DFT results

In experiments on unstrained GaN (2H, P63mc), the band gap is 3.4 eV. GW (G₀W₀@PBEsol) gives α-GaN (uniaxial strain ∥ [1$\bar{1}$00]: +2%) a computed energy band gap of 2.9 eV.
DFT-PBEsol predicts that Pd$_2$Cu$_2$InSnBi$_2$ in P3m1 has a mean density of states in a window of roughly ±0.2 eV centred on E$_F$ of 0.353 states/eV per atom.
Experiment gives MoSi2 (I4/mmm) at ambient pressure a volume of 13.42 Å³/atom (diffraction). DFT-PBEsol gives α-MoSi$_2$ (pressurized to 4 GPa) a volume per atom of 13 Å3/atom.
MACE-MPA-0 (machine-learned potential) predicts that PtNi$_7$Ge$_2$Si$_6$ in Pm has a frequency of the lowest Γ-point optical mode (negative values denote imaginary frequencies) of 73.12 cm^-1.
DFT-r2SCAN predicts that TaVO$_5$ in Pm (pressurized to 15 GPa) has a directionally averaged hole effective mass (harmonic mean) of 1.775 m_0.
r2SCAN+rVV10 gives WHfSe$_4$ in P3m1 a mean density of states in a window of roughly ±0.2 eV centred on E$_F$ of 0.269 states/eV per atom.
SevenNet-l3i5 (machine-learned potential) gives In$_2$SbAlN$_4$ in I$\bar{4}$ (remark: without LO-TO splitting) a highest-frequency Γ mode without LO–TO splitting of 616 cm^-1.
DFT-PBE predicts that alpha-MnTe in P63/mmc (-0.5% uniaxial strain along [1-100]) has a net magnetic moment μ of 0.0 Bohr magnetons per atom.
As measured, unstrained Sn (I4/mmm) has a volume of 29.51 Å³/atom (diffraction). DFT-PBEsol predicts that bct Sn in I4/mmm (-2.4% biaxial strain in the (110) plane) has a volume per atom of 26 Å3/atom.
DFT-r2SCAN predicts that Nb$_4$VSe$_8$ in P6$_3$/mmc (pressurized to 4 GPa) has a net magnetic moment μ of 0.1 Bohr magnetons per atom.
DFT (LDA) gives Mn4HgPb in P-6m2 (+2.4% biaxial strain in the (10-10) plane) a net magnetic moment μ of 0.0 Bohr magnetons per atom.
DFT-PBEsol predicts that Lu$_4$PdGe$_8$ in Pmm2 (pressurized to 2.5 GPa) has a length of lattice vector a of 3.863 Å, a cell length b of 3.935 Å, a cell length c of 15.85 Å, a density ρ of 9.560 g/cm^3, an average nearest-neighbor distance ⟨d$_{NN}$⟩ of 2.651 Å and a shortest Pd–neighbor distance in the first coordination shell of 2.387 Å.
DFT (LDA) predicts that a nanosheet of MoReTe$_4$ has a mean density of states in a window of roughly ±0.2 eV centred on E$_F$ of 0.365 states/eV per atom.
r2SCAN+rVV10 predicts that LaInN$_2$ in P4/mmm (pressurized to 3 GPa) has a computed energy band gap of 0.0 eV.
DFT (LDA) predicts that VPt$_2$S$_6$ in C2/m (remark: doubtful: it includes the strain energy of another functional's geometry) has an E$_f$ of -0.6 eV/atom.
DFT-PBEsol predicts that CdZn in P-6m2 has a length of lattice vector a of 2.858 Å, a cell length c of 5.059 Å, a density ρ of 8.248 g/cm^3 and an average nearest-neighbor distance ⟨d$_{NN}$⟩ of 2.858 Å.
rVV10 predicts that ordered Sn$_{0.5}$Ge$_{0.5}$S in Pmc2$_1$ (same cell size and shape as SnGeSe$_2$) has a bulk elastic modulus of 13 GPa.
DFT-PBE gives MnCoNiGe in F-43m (on the lattice of MnRhNiGe) a mean density of states in a window of roughly ±0.2 eV centred on E$_F$ of 0.822 states/eV per atom, an average band velocity magnitude at E$_F$ of 2.961 10⁵ m/s, a near-E$_F$ spin polarization of -41.10 % and a maximum atom-resolved spin moment of 3.498 μB.
DFT-PBEsol gives Zn$_6$SeTe$_5$ in P3m1 (uniaxial strain ∥ [1$\bar{1}$00]: +2%) a length of lattice vector a of 4.291 Å, a cell length c of 20.81 Å, a density ρ of 5.629 g/cm^3, an average nearest-neighbor distance ⟨d$_{NN}$⟩ of 2.584 Å, a shortest Te–neighbor distance in the first coordination shell of 2.616 Å and a longest center-to-vertex distance in the Te coordination polyhedron of 2.638 Å.
DFT-PBE predicts that RuNiGe$_2$ in P4/mmm (biaxially strained by +3% in the (001) plane, cell otherwise fixed) has an average nearest-neighbor distance ⟨d$_{NN}$⟩ of 2.643 Å, a shortest Ge–neighbor distance in the first coordination shell of 2.629 Å and a longest center-to-vertex distance in the Ge coordination polyhedron of 3.145 Å.
DFT-PBE gives WTa3O8 in Cmmm a volume per atom of 12 Å3/atom.
MACE-MPA-0 (machine-learned potential) predicts that NbWV$_2$O$_8$ in P2/m (uniaxial strain ∥ [100]: +1.5%) has a volume per atom of 12 Å3/atom.
DFT-HSE06 gives Sr$_2$TiSnO$_6$ in Fm$\bar{3}$m (pressurized to 3 GPa) a computed lowest direct band-gap energy E$_{dir}$ of 4.807 eV.
DFT-PBE gives Au$_4$N$_3$Br$_2$Cl in C2 (uniaxial strain ∥ [100]: +1.5%) a volume per atom of 21 Å3/atom.
PBE+D3(BJ) predicts that InGa3TeSe3 in P3m1 (+1% biaxial strain in the (0001) plane) has a strain energy of 1.360 meV/atom and an average in-plane stress (tensile positive) of 0.860 GPa.
DFT-PBE gives a nanosheet of GaTe a directionally averaged hole effective mass (harmonic mean) of 0.323 m_0.
DFT-r2SCAN predicts that TaNbBi2 in Imm2 has an E$_f$ of 0.4 eV/atom.
DFT-PBEsol predicts that Ru5Ir in P-6m2 (remark: doubtful: the k-mesh, or the interpolation on it, may be too coarse) has a mean density of states in a window of roughly ±0.2 eV centred on E$_F$ of 0.804 states/eV per atom.
GFN1-xTB (tight binding) predicts that B$_2$NP in R3m (biaxially strained by -2.4% in the (0001) plane, cell otherwise fixed) has a computed lowest direct band-gap energy E$_{dir}$ of 1.798 eV.
DFT-PBEsol predicts that a sheet of TiVSe2Te2 (+1% biaxial strain in its plane) has a computed energy band gap of 0.0 eV.
LAK gives TiSn$_3$Te$_8$ in R$\bar{3}$m a computed energy band gap of 0.0 eV.
GW (G₀W₀@PBE) predicts that RbCdF3 in Pm-3m (on the lattice of RbZnF3) has a computed lowest direct band-gap energy E$_{dir}$ of 9.664 eV.